{"formula": "W2Mo2Se5Te3", "sg": "#156", "xc": "PBE+D3(BJ)", "volume per atom [Å3/atom]": 21.4}
{"formula": "GaAlAsSb", "sg": "#156", "case": "-0.5% uniaxial strain along [1-100]", "xc": "SevenNet-0+D3(BJ) (machine-learned potential)", "strain energy E_s [meV per atom]": 0.116, "stress along the uniaxial loading direction (positive for tension) [GPa]": -0.289}
{"formula": "ThFe4Al8", "sg": "#139", "xc": "DFT-PBEsol", "lowest zone-center optical phonon frequency (negative if imaginary) [cm⁻¹]": 107.1}
{"formula": "ordered Hf0.25Ti0.75O2", "sg": "#10", "xc": "DFT-PBE", "ΔE_f [eV/atom]": -3.08}
{"formula": "ZnSe", "sg": "#186", "case": "on the lattice of ZnS", "xc": "DFT-PBEsol", "static dielectric constant κ": 8.6, "measured": "unstrained ZnSe (F-43m): static permittivity 9.1 (clamped)"}
{"formula": "MgCd2ZnO4", "sg": "#8", "xc": "DFT-PBEsol", "shortest Zn–neighbor distance in the first coordination shell [Å]": 1.949, "largest Zn–ligand distance in the first coordination shell [Å]": 2.041}
{"formula": "In2Ga2SSe3", "sg": "#156", "xc": "PBE+D4", "remark": "doubtful: it includes the strain energy of another functional's geometry", "ΔE_f [eV/atom]": -0.54}
{"formula": "SrAl2TiO6", "sg": "#123", "xc": "MACE-MPA-0 (machine-learned potential)", "isotropic shear modulus μ (Hill approximation) [GPa]": 104.4, "isotropic Young's modulus in the Voigt–Reuss–Hill (VRH) scheme [GPa]": 263.4, "single-crystal elastic constant C11 [GPa]": 326.1, "single-crystal elastic constant C12 [GPa]": 132.8, "single-crystal elastic constant C13 [GPa]": 96.66, "single-crystal elastic constant C33 [GPa]": 351.9}
{"formula": "D022 TaAl3", "xc": "DFT-PBEsol", "ρ [g/cm3]": 6.971, "avg. NN distance r_NN [Å]": 2.709, "a [Å]": 3.831, "lattice parameter c [Å]": 8.501, "⟨d_NN⟩ (Ta site, 12-fold coordination) [Å]": 2.810, "measured": "density 7.02 g/cm³ (given as specific gravity), a = 3.84, c = 8.56 Å (DO22)"}
{"formula": "Cs2CdSeSO6", "sg": "#160", "xc": "LAK", "volume per atom [Å3/atom]": 18.5}
{"formula": "ZnSO4", "sg": "#216", "xc": "DFT-PBEsol", "incompressibility [GPa]": 77}
{"formula": "RuCuAl4", "sg": "#97", "case": "-0.5% uniaxial strain along [110]", "xc": "DFT-PBE", "average lateral strain [%]": 0.151}
{"formula": "Ti2ZrS3Se3", "sg": "#156", "case": "+3% uniaxial strain along [1-100]", "xc": "rev-vdW-DF2", "average lateral strain [%]": -0.640}
{"formula": "half-Heusler DyPtBi", "case": "-0.75% biaxial strain in the (001) plane", "xc": "DFT-PBE", "largest on-site spin moment [μ_B]": 4.669, "strain energy E_s [meV per atom]": 1.329, "mean in-plane stress (negative in compression) [GPa]": -1.028}
{"formula": "NbSnO4", "sg": "#65", "case": "at 3 GPa", "xc": "DFT-PBEsol", "a [Å]": 6.758, "cell parameter along the b axis [Å]": 6.871, "lattice parameter c [Å]": 3.084, "ρ [g/cm3]": 6.393, "avg. NN distance r_NN [Å]": 2.025, "shortest Nb–neighbor distance in the first coordination shell [Å]": 1.986}
{"formula": "ordered Sc0.75In0.25N", "sg": "#12", "case": "+2.25% biaxial strain in the (001) plane", "xc": "DFT-PBE", "largest N–ligand distance in the first coordination shell [Å]": 2.401, "perpendicular strain ε_⊥ along the (001) normal [%]": -1.432}
{"formula": "KSrNbSbO6", "sg": "#216", "xc": "AM05", "mean density of states in a window of roughly ±0.2 eV centred on E_F [states/eV per atom]": 0.161}
{"formula": "luzonite-type In3GaAs4", "sg": "P-43m", "case": "+1.5% biaxial strain in the (001) plane", "xc": "DFT-PBEsol", "ρ [g/cm3]": 5.464, "avg. NN distance r_NN [Å]": 2.551, "shortest Ga–neighbor distance in the first coordination shell [Å]": 2.498, "largest Ga–ligand distance in the first coordination shell [Å]": 2.498, "perpendicular strain ε_⊥ along the (001) normal [%]": -1.738}
{"formula": "ordered CoGa0.5Al0.5", "sg": "#123", "case": "-0.8% biaxial strain in the (100) plane", "xc": "DFT-PBE", "calculated energy gap [eV]": 0.00}
{"formula": "wurtzite MgTe", "xc": "MACE-MPA-0+D3(BJ) (machine-learned potential)", "volume per atom [Å3/atom]": 33.0, "measured": "volume 32.42 Å³/atom (diffraction)"}
{"formula": "Cd4HfSnO8", "sg": "P2/m", "xc": "MACE-MPA-0 (machine-learned potential)", "isotropic shear modulus μ (Hill approximation) [GPa]": 43.48, "isotropic Young's modulus in the Voigt–Reuss–Hill (VRH) scheme [GPa]": 117.5, "Poisson's ratio (Hill)": 0.352, "aggregate compressional wave velocity V_P [km/s]": 4.933, "transverse elastic wave velocity in the polycrystal [km/s]": 2.360, "Debye temperature from elastic constants [K]": 333.6}
{"formula": "Hf2CoPt3Si4", "sg": "#115", "xc": "DFT-PBE", "a [Å]": 3.904, "lattice parameter c [Å]": 10.13, "ρ [g/cm3]": 11.98, "avg. NN distance r_NN [Å]": 2.459, "shortest Hf–neighbor distance in the first coordination shell [Å]": 2.968, "largest Hf–ligand distance in the first coordination shell [Å]": 3.283}
{"formula": "tetragonal perovskite PbTiO3", "xc": "DFT-PBEsol", "remark": "doubtful: it relaxed to a cell whose proportions differ from the given one's by over 8%", "volume per atom [Å3/atom]": 12.7, "measured": "volume 12.63 Å³/atom (diffraction)"}
{"formula": "CaH2", "sg": "#225", "xc": "DFT-PBE", "lowest zone-center optical phonon frequency (negative if imaginary) [cm⁻¹]": 651.9}
{"formula": "Ge3Sb2Se3Te3", "sg": "C2/m", "case": "+0.8% biaxial strain in the (001) plane", "xc": "DFT (LDA)", "volume per atom [Å3/atom]": 26.3}
{"formula": "ZrNbNi2", "sg": "#6", "xc": "DFT-r2SCAN", "volume per atom [Å3/atom]": 15.5}
{"formula": "ordered HgSe0.8Te0.2", "sg": "#119", "case": "-1% uniaxial strain along [001]", "xc": "DFT-r2SCAN", "average lateral strain [%]": 0.423}
{"formula": "EuAgBi", "sg": "P63/mmc", "case": "+3% biaxial strain in the (0001) plane, other dimensions held", "xc": "DFT-PBEsol", "avg. NN distance r_NN [Å]": 3.088, "shortest Bi–neighbor distance in the first coordination shell [Å]": 2.891, "largest Bi–ligand distance in the first coordination shell [Å]": 2.891}
{"formula": "24R-SiC", "case": "-1.5% biaxial strain in the (0001) plane", "xc": "GFN1-xTB (tight binding)", "m_e* [m₀]": 0.58, "measured": "unstrained SiC (α, wurtzite, P63mc): electron mass 0.6 m_e"}
{"formula": "PbGeO4", "sg": "#65", "xc": "DFT (LDA)", "remark": "doubtful: it includes the strain energy of another functional's geometry", "ΔE_f [eV/atom]": -1.48}
{"formula": "Fe2Co3Pt3", "sg": "#115", "case": "+1.6% biaxial strain in the (001) plane", "xc": "CHGNet 0.3.0 (machine-learned potential)", "volume per atom [Å3/atom]": 13.1}
{"formula": "TaW3N4", "sg": "#38", "xc": "BLYP", "calculated energy gap [eV]": 0.00}